DFT results

| Formula | Space group | Case | Method | Remark | Result | measured |
|---|---|---|---|---|---|---|
| KZnSb | #187 | indium-on-zinc substitution (In_Zn), 1/8 substitution | HSE | - | computed widest band gap in the vicinity of the Fermi level 0.723 eV; computed HOMO-LUMO gap 0.000 eV | - |
| Sc5GaN6 | C2/m | neutral N vacancy (site 2 of 2), 36-atom cell | mBEEF | - | computed widest band gap in the vicinity of the Fermi level 0.442 eV; computed HOMO-LUMO gap 0.000 eV | - |
| K5AuO2Te | #123 | - | HSE | - | computed widest band gap in the vicinity of the Fermi level 2.447 eV; computed HOMO-LUMO gap 2.447 eV | - |
| Cs2PSe5 | #2 | neutral cesium-site vacancy (V_Cs) (8-fold site), 32-atom simulation cell | HSE | - | computed widest band gap in the vicinity of the Fermi level 2.386 eV; computed HOMO-LUMO gap 0.000 eV | - |
| Sr4OCl6 | #186 | - | DD-RSH-CAM | - | computed widest band gap in the vicinity of the Fermi level 8.053 eV; computed HOMO-LUMO gap 8.053 eV | - |
| MgSc2GeO6 | #146 | zirconium-on-scandium substitution (Zr_Sc) (site 1 of 2), 1/14 substitution | r²SCAN+rVV10 | - | computed widest band gap in the vicinity of the Fermi level 4.847 eV; computed HOMO-LUMO gap 0.127 eV | - |
| K2TlGaF6 | R-3 | S substituting for F, 1 in 18 | GGA-PBEsol | - | computed widest band gap in the vicinity of the Fermi level 3.274 eV; computed HOMO-LUMO gap 0.380 eV | - |
| zinc-blende BeTe | - | - | mBEEF | - | computed widest band gap in the vicinity of the Fermi level 2.604 eV; computed HOMO-LUMO gap 2.604 eV | band gap 2.8 eV (zinc blende, 300 K, indirect, optical reflection) |
| Co2As2O7 | #1 | neutral arsenic-site vacancy (V_As) (site 1 of 2), 33-atom simulation cell | r²SCAN | not the ground state | computed widest band gap in the vicinity of the Fermi level 0.450 eV; computed HOMO-LUMO gap 0.450 eV | - |
| rhombohedral BiFeO3 | #161 | chromium-on-bismuth substitution (Cr_Bi), 1/8 substitution | HISS | - | computed widest band gap in the vicinity of the Fermi level 3.978 eV; computed HOMO-LUMO gap 3.978 eV; total spin magnetic moment of the cell 3 μB; largest on-site spin moment 4.148 μB | - |
| scheelite-type LuPO4 | - | neutral lutetium-site vacancy (V_Lu), 24-atom simulation cell | r²SCAN+D3(BJ) | - | computed widest band gap in the vicinity of the Fermi level 6.126 eV; computed HOMO-LUMO gap 0.000 eV | undoped LuPO4 (I41/amd): optical gap 8.6 eV (host exciton creation energy) |
| YSc4In3N8 | #10 | phosphorus-on-nitrogen substitution (P_N) (next to 4 In and 2 Sc), 1/16 substitution | MS0 | - | computed widest band gap in the vicinity of the Fermi level 1.140 eV; computed HOMO-LUMO gap 1.140 eV | - |